revPBE gives MnIrSn [F-43m] an E_f of -0.14 eV/atom.
r²SCAN0 gives B2 RhGa [Pm-3m] a V/N of 13.2 Å³/atom. When it is measured, the volume is 13.55 Å³/atom (diffraction).
LDA gives perovskite YTiO₃ a c33 of 308 GPa, a c44 of 70.0 GPa and a c66 of 101 GPa.
OFR2 gives B2 LuIr [Pm-3m] a spin magnetic moment μ_S on the iridium atom of 0.00 μB.
r²SCAN+D3 predicts that zabuyelite (Li₂CO₃) [C2/c] has an ε_inf of 2.36.
r²SCAN+D4 predicts that stibnite Sb₂S₃ has a modulus of elasticity in shear (isotropic) of 16.0 GPa, a polycrystalline Young's modulus E of 40.0 GPa, an isotropic Poisson ratio ν of 0.250, a c11 of 30.2 GPa, a c12 of 15.3 GPa and a c13 of 11.7 GPa.
MS2 predicts that Cr₂GeC MAX phase has a spin magnetic moment μ_S on the chromium atom of 1.94 μB.
PBEsol gives IrGe [Pnma] an a of 5.556 Å, a b-axis lattice constant of 3.548 Å and a unit-cell edge length c of 6.259 Å. Measurements on it find a = 5.605, b = 3.484, c = 6.296 Å (orthorhombic MnP-type, Pnma setting, single crystal X-ray diffraction, on the paper's own axes).
revPBE+D3 predicts that hexagonal PtPb has a V/N of 21.8 Å³/atom. In the lab, it shows a volume of 21.49 Å³/atom (diffraction).
r2SCAN gives CrOCl [Pmmn] a K_0 of 37 GPa. Measurements on it find a bulk modulus of 29 GPa (orthorhombic FeOCl-type layered ambient phase, single crystal, single-crystal x-ray diffraction in diamond anvil cell).
HSE06 predicts that EuMg2Sb2 [P-3m1] (remark: in its own antiferromagnetic order) has a net spin moment of 0.00 μ_B/atom. When it is measured, the saturation moment per atom is 1.4 μB (trigonal CaAl2Si2-type, single crystal, in a saturating field, 1.8 K, isothermal magnetization up to 5.5 T).
r²SCANh predicts that LaRh [Cmcm] has a V/N of 23.6 Å³/atom.